## trigonal BaGe2Te3 (space group No. 164)
HSE06 hybrid DFT results
V/N: 31.7 Å³ per atom

## orthorhombic W2Co2Ni3 (space group No. 65), FM configuration
DFT (PBEsol) results
V/N: 12.0 Å³ per atom

## Pb2SnSTe2 (space group I4/mmm)
PET-MAD-S 1.6 (machine-learned potential) results
V/N: 32.0 Å³ per atom

## monoclinic MnGeSe4 (space group No. 10), spin-restricted
rev-vdW-DF2 results
V/N: 20.7 Å³ per atom

## Co2HfZr2S8 (space group C2/m)
r2SCAN meta-GGA results
remark: doubtful: a missing or small moment may come from starting with too little spin, or none
V/N: 18.6 Å³ per atom

## CeCoGeH (space group P4/nmm), -2.4% biaxial strain in the (110) plane
DFT-LDA results
V/N: 13.4 Å³ per atom
lab value: unstrained CeCoGeH (P4/nmm): volume 15.78 Å³/atom (diffraction)

## tetragonal Li2SrSnSe4 (space group No. 121)
WC results
V/N: 25.2 Å³ per atom

## rhombohedral B13P2 (space group No. 166)
r2SCAN-L results
V/N: 9.0 Å³ per atom

## Hf4ZrSSe9 (space group P3m1)
HSE06+D3(BJ) results
V/N: 23.5 Å³ per atom

## L12 TiCo3
DFT (PBEsol) results
V/N: 11.2 Å³ per atom
lab value: volume 11.38 Å³/atom (diffraction)

## tetragonal Mn2Fe3Ni2 (space group No. 107)
MEAM (force field) results
V/N: 11.7 Å³ per atom

## tetragonal YNiSi (space group No. 109)
DFT (PBEsol) results
V/N: 17.6 Å³ per atom

## HfSi6C7 (space group Imm2)
GFN1-xTB (tight binding) results
V/N: 11.9 Å³ per atom

## cubic BeTe (space group No. 216), +2.4% axial strain in the [110] direction
r2SCAN meta-GGA results
V/N: 23.0 Å³ per atom

## cubic W3Ge (space group No. 223)
r2SCAN meta-GGA results
V/N: 15.3 Å³ per atom

## monoclinic IrCo2NiGe4 (space group No. 6)
DFT-LDA results
V/N: 13.4 Å³ per atom

## triclinic C5H5BrNO4Re (space group No. 2), at 1 GPa
rVV10 results
V/N: 11.6 Å³ per atom
lab value: C5H5BrNO4Re (P-1) at ambient pressure: volume 12.58 Å³/atom (293 K, diffraction)

## AgZnVO4 (space group I-4)
MS-B86bl results
V/N: 16.0 Å³ per atom

## trigonal CdSnBr6 (space group No. 143)
r2SCAN meta-GGA results
V/N: 31.4 Å³ per atom

## RbRhS2 (space group R-3m)
r2SCAN meta-GGA results
V/N: 21.1 Å³ per atom

## hexagonal HfZr3P4 (space group No. 187), P-6m2 ordered phase, 20% dissimilar pairs
r2SCAN meta-GGA results
V/N: 18.5 Å³ per atom

## rhombohedral Ca4O3 (space group No. 166), at 4 GPa
DFT (PBEsol) results
V/N: 15.7 Å³ per atom

## rhombohedral In2Ga3N4Sb (space group No. 160)
r2SCAN meta-GGA results
V/N: 16.6 Å³ per atom

## Ru3PtNiAl5 (space group P4mm)
DFT (PBEsol) results
V/N: 13.1 Å³ per atom